Calculated properties

Calculations on C₂H₇ClN₄O₅ (P2₁/c) with r2SCAN+D3(BJ) yield a lowest optical phonon at the zone centre (negative if imaginary) of 53.41 cm⁻¹.

With LDA, we obtain for Ca₂Al₂Te₅ (P3̄m1) a mean electron mass of 0.15 electron masses.

With MVS, we obtain for NaSeO₄ (P1̄) a calculated smallest direct gap of 4.450 eV.

When unstrained WS2 (3R, R3m) is measured, the smallest direct gap is 2.06 eV (77 K, A exciton transition energy, exciton binding not added). Calculations on 3R-tungsten disulfide (+1% uniaxial deformation along [11̄00]) with M06-2X yield a calculated smallest direct gap of 4.195 eV.

Calculations on SnPt₃S₈ (C2/m) with r2SCAN+rVV10 yield a calculated smallest direct gap of 1.473 eV.

Calculations on La2PtNi3 (R-3m) (on the lattice of Ca2PtNi3) with r2SCAN yield a mean distance to the nearest neighbour of 2.694 Å and a mean distance from the La site to its 16 nearest neighbours of 3.042 Å.

Calculations on magnesium tetraboride (Pnma) (+3.6% (001) biaxial strain) with PET-OMat-S (machine-learned potential) yield an energy relative to the unstrained cell of 20.35 meV/atom and a mean in-plane stress, positive in tension of 9.789 GPa.

Calculations on Ni₄Au₂CuAgPb₈ (C2/m) (pressurized to 2 GPa) with PBEsol yield a calculated band gap of 0.00 eV.

With vdW-DF3-opt1, we obtain for C₁₁H₁₂FIN₄O₃ (P1) (pressurized to 0.5 GPa) a mean electron mass of 1.81 electron masses.

With r2SCAN, we obtain for Ti₄AuAsN₂ (P6̄m2) an energy of formation of -1.33 eV per atom.

Calculations on RuIrCu₂Al₂ (Fmm2) with PET-OMat-S (machine-learned potential) yield a volume of 13.9 Å³ per atom.

Calculations on Cr₈Ru (I4/mmm) (+3% (001) biaxial strain) with MACE-MPA-0 (machine-learned potential) yield an energy relative to the unstrained cell of 28.74 meV/atom and a mean in-plane stress, positive in tension of 12.18 GPa.

Calculations on Mn₂RuAuSb₂ (P4̄m2) (+3% uniaxial deformation along [110]) with HSE06 yield a density of states within about 0.2 eV of the Fermi level of 0.370 states/eV per atom, a spin polarisation near the Fermi level of 6.43 % and a largest spin moment on one atom of 4.241 μB.

With HSE06, we obtain for trinickel aluminide (Cmmm) a volume of 11.0 Å³ per atom.

With LDA, we obtain for CBrN (I4mm) a lowest optical phonon at the zone centre (negative if imaginary) of 139.1 cm⁻¹.

Calculations on Rb₂MnBr₄ (I4/mmm) with HSE06 (remark: not the ground state) yield a calculated band gap of 3.63 eV.

Calculations on Ta₄Ir₅P₅ (I4̄) (pressurized to 2 GPa) with MACE-MPA-0 (machine-learned potential) yield a volume of 17.7 Å³ per atom.

Calculations on CsPbBr3 (Cmcm) (+1% uniaxial strain along [100]) with HSE06 yield a calculated band gap of 3.62 eV.

With LAK, we obtain for Pt3Ir2CuAl6 (Cmmm) (remark: doubtful: it includes the strain energy of another functional's geometry) an energy of formation of -0.87 eV per atom.

With r2SCAN, we obtain for ordered ScAs₀.₅Sb₀.₅ (R3̄m) (+0.75% (101̄0) biaxial strain) a volume of 23.2 Å³ per atom.

As measured, HBr (Cmc21) has a volume of 23.36 Å³/atom (diffraction). Calculations on hydrogen bromide phase III with rev-vdW-DF2 yield a volume of 22.3 Å³ per atom.

Calculations on ordered W₀.₅Mo₀.₅AsBr (P3m1) with DSH yield a calculated band gap of 0.93 eV.

Calculations on VSn₃Se₈ (P3̄m1) with HSE06+D3(BJ) yield a net moment of 0.15 μB per atom.

Calculations on TiSeS₄ (P2/m) (-3.6% (100) biaxial strain) with HSE06+D3 yield a volume of 19.3 Å³ per atom.

Calculations on K₂HfHF₅ (Amm2) (pressurized to 4 GPa) with PBEsol yield a volume of 12.4 Å³ per atom.

Experimentally, unstrained ZnTe (phase not stated) has a hole mass of 0.6 m_e (directional geometric average mass). Calculations on zinc telluride (P6₄22) (under biaxial strain of -3% in the (101̄0) plane, other dimensions fixed) with TASK yield a hole mass (harmonic mean over directions) of 0.269 m_e.

Calculations on Na₃WO₄ (I4̄2m) with RPA@r2SCAN (remark: doubtful: a missing or small moment may come from starting with too little spin, or none) yield an energy of formation of -1.96 eV per atom.

Calculations on CeCuCd (P-62m) with r2SCAN (remark: doubtful: it includes the strain energy of another functional's geometry) yield an energy of formation of -0.16 eV per atom.

Calculations on lithium oxide (Pnma) (+1.5% strain along the [001] axis, no transverse cell relaxation) with PBEsol yield a calculated smallest direct gap of 5.493 eV.

Calculations on AgTlCoCl4 (I-4) (spins parallel) with PBEsol+U yield a volume of 28.9 Å³ per atom.

With optPBE-vdW, we obtain for Cd4ZnSe3STe (C2) (C2 order with 40% unlike pairs) (remark: doubtful: it includes the strain energy of another functional's geometry) an energy relative to the Imm2 order with 40% unlike pairs of -0.448 meV/atom.

Calculations on Au₂Ag₆Bi (Immm) (pressurized to 3 GPa) with PBEsol (remark: doubtful: the k-mesh, or the interpolation on it, may be too coarse) yield a density of states within about 0.2 eV of the Fermi level of 0.244 states/eV per atom.